Computed values

We ran r2SCAN meta-GGA on Pb6GeO8 in F-43m and found that its net magnetization is 0.00 μB per atom.

We ran r2SCAN meta-GGA on Pt7FeN16 in R-3 and found that its largest local moment is 1.98 μ_B, its saturation magnetization is 0.00 T and its min(E_non-FM) − EFM is -12 meV per magnetic atom.

When Li2ZnGeTe4 in I-4 is calculated with r2SCAN meta-GGA, the bulk modulus B0 is 29 GPa.

We ran r2SCAN+rVV10 on Cu2PdTe6 in P21/c and found that its bulk modulus B0 is 27 GPa.

We ran r2SCAN+U on V5Cs2O13 in I4mm and found that its G-modulus is 17 GPa and its Young's modulus is 39 GPa.

We ran r2SCAN meta-GGA on the (10-11) surface plane of GdCa2O3 in P-3m1 and found that its surface energy σ is 0.89 J/m^2.

We ran r2SCAN, with faces that a learned potential relaxed and DFT didn't on FeSb2O6 in P4_2/mnm (face: (0 0 1)) and found that its 5 nm particle formation energy from slabs optimized with a machine learning potential rather than DFT is -1.441 eV/atom.

We ran r2SCAN meta-GGA on Bi6TeO12 in R-3 and found that its G-modulus is 26 GPa and its Young's modulus is 69 GPa.

We ran r2SCAN meta-GGA on Al3Nb2Hf3 in P6_3/mcm and found that its degree of current spin polarization (negative when minority-spin dominated) is 0.00 %, its ħω_p (minimum over directions) is 1.97 eV, its ωp (maximum over directions) is 3.43 eV, its ρ × λ is 24.5 10⁻¹⁶ Ω m², its resistivity–mean free path product along the most favorable axis is 16.0 10⁻¹⁶ Ω m² and its worst-axis ρλ product is 33.4 10⁻¹⁶ Ω m².

When the (1-10) surface plane of SrBa3Sb2O9 in P-1 is calculated with r2SCAN meta-GGA, the surface energy σ is 0.99 J/m^2.

When LaCoGe in P4/nmm is calculated with r2SCAN meta-GGA, the average volume per atom is 21.2 Å³ per atom. As measured, it has a volume of 20.60 Å³/atom (diffraction).

We ran HSE06 hybrid DFT on perovskite sodium metaantimonate and found that its computed energy band gap is 3.02 eV. In the lab, NaSbO3 (ilmenite, R-3) shows a band gap of 3.6 eV.